Simulation summary

Sr2HfTiO6 (space group P4/mmm) was studied in MACE-MPA-0+D3(BJ) (machine-learned potential), where its mean atomic volume equals 13 Å3/atom.

Within DFT-PBEsol, Rb8SnGeS8 (space group F-43m) (ε_[001] = +1.5%, uniaxial) is found to have a mean atomic volume of 33 Å3/atom.

Within PET-OMat-S (machine-learned potential), HfTiTa2Nb2C6 (space group P3m1) (ε_[0001] = +2.4%, uniaxial) is found to have a mean atomic volume of 11 Å3/atom.

Within DFT-PBE, CoZnO2 (space group P3m1) (opposite spins on successive (10-10) layers) is found to have a largest atomic spin magnetic moment of 2.251 μB.

Within vdW-DF2, bulk Janus 3R-MoSSe (ε_[11-20] = +2%, uniaxial) is found to have a mean atomic volume of 22 Å3/atom.

Al4PAs3 (space group Pc) (on the lattice of Ga4PAs3) was studied in PBE0, where its calculated lowest direct band-gap energy E_dir equals 2.788 eV.

Hf2NbMoC4 (space group R3m) was studied in MS2, where its mean density of states in a window of roughly ±0.2 eV centred on E_F equals 0.312 states/eV per atom.

Pb2CGe (space group R3m) was studied in PET-MAD-S 1.6 (machine-learned potential), where its Hill-averaged shear modulus G_H equals 24.26 GPa, its E_VRH equals 63.43 GPa, its elastic stiffness c11 equals 86.16 GPa, its elastic stiffness c12 equals 34.60 GPa, its elastic stiffness c13 equals 38.65 GPa and its elastic stiffness c33 equals 98.92 GPa.

Within PET-OMat-S (machine-learned potential), Cd7SSe3Te3 (space group Cm) is found to have a mean atomic volume of 26 Å3/atom.

Mn2NiLiSb2 (space group R3m) was studied in DFT-PBEsol, where its magnetic moment equals 1.4 μ_B/atom.

zinc-blende AlP was studied in PBE+D3, where its orientationally averaged electronic relative permittivity ε_r,∞ equals 8.110, its n_∞ (orientational average) equals 2.848 and its refractive index difference n_e − n_o equals 0.000. As measured, it has an electronic permittivity of 7.5 (zinc-blende) and a refractive index of 3.027 (at 506 nm, at the band gap energy).

Within optB88-vdW, Sc2GaB3N6 (space group Cm) is found to have a calculated lowest direct band-gap energy E_dir of 1.172 eV.

Sr2HfSnO6 (space group Fm-3m) was studied in DFT-PBE, where its mean atomic volume equals 14 Å3/atom.

Within PBE+D3(BJ), CeOSe (space group F-43m) is found to have a calculated lowest direct band-gap energy E_dir of 1.025 eV.

Within HSEsol, Hf2ZrTiO8 (space group Pmm2) (at 4.5 GPa) is found to have a calculated energy gap of 4.3 eV.

TaFe2 (space group Fd-3m) was studied in SevenNet-0 (machine-learned potential), where its bulk modulus B_0 equals 158 GPa.

Li2GaAlO4 (space group C2221) (-2% biaxial strain parallel to (001)) was studied in SevenNet-0+D3(BJ) (machine-learned potential), where its mean atomic volume equals 11 Å3/atom.

InGaAlN3 (space group Cc) (-1.2% biaxial strain parallel to (100)) was studied in DFT-PBEsol, where its mean atomic volume equals 12 Å3/atom.

Within DFT-PBEsol, HfWTi2O8 (space group Cmm2) is found to have a mean atomic volume of 11 Å3/atom.

Within DFT-PBEsol, LaCu2InO4 (space group C2/m) (-2% biaxial strain parallel to (001)) is found to have a calculated lowest direct band-gap energy E_dir of 1.317 eV.

InGaSe2 (space group P-6m2) was studied in MACE-MPA-0+D3(BJ) (machine-learned potential), where its bulk modulus B_0 equals 31 GPa.

Within DFT-PBE, Sc5FeN6 (space group P-3m1) is found to have a largest atomic spin magnetic moment of 0.974 μB.

Within DFT (LDA), Hf3Mo3C2N4 (space group P3m1) (+1.5% biaxial strain parallel to (11-20)) is found to have a lattice strain Δd/d_0 of the (11-20) planes of -1.055 %.

Within rev-vdW-DF2, BN (space group Fmm2) (-2.4% biaxial strain parallel to (010)) is found to have a mean atomic volume of 9 Å3/atom. In the lab, unstrained BN (F-43m) shows a volume of 5.91 Å³/atom (diffraction).

Within DFT-PBEsol, Ti2InC MAX phase (remark: doubtful: it includes the strain energy of another functional's geometry) is found to have a ΔH_f of -0.8 eV/atom.

Within DFT-PBEsol, ZnSiAs2 (space group R3m) is found to have a crystal density of 4.663 g/cc, an average nearest-neighbor distance of 2.362 Å, a length of lattice vector a of 3.953 Å, a lattice parameter c of 19.21 Å and a d_avg (As site to first-shell neighbours) of 2.453 Å. Measurements on ZnSiAs2 (chalcopyrite, I-42d) find a density of 4.7 g/cm³.

Within rev-vdW-DF2, GeZnO2 (space group P4mm) is found to have a crystal density of 4.688 g/cc, an average nearest-neighbor distance of 2.022 Å, a length of lattice vector a of 3.789 Å and a ⟨d⟩ from the Ge site to its 4 NNs of 2.116 Å.

Within WC, Sc3In2Al3N8 (space group Cm) (remark: doubtful: it includes the strain energy of another functional's geometry) is found to have a ΔH_f of -1.1 eV/atom.

Within MACE-MPA-0 (machine-learned potential), Ag2CuSn (space group Pm) is found to have a mean atomic volume of 18 Å3/atom.

WB4 (space group Immm) (keeping the CrB4 lattice) was studied in AM05, where its calculated energy gap equals 0.0 eV.

Within BLYP, PtPdNi2Si4 (space group Pm) is found to have a ΔH_f of -0.3 eV/atom.

Within DFT-PBEsol, GeSi2N4 (space group P21/m) (at p = 10 GPa) is found to have a length of lattice vector a of 7.618 Å, a b-axis lattice constant of 2.928 Å, a lattice parameter c of 7.666 Å, a crystal density of 4.126 g/cc, an average nearest-neighbor distance of 1.727 Å and a shortest bond length from N to its first coordination sphere of 1.710 Å.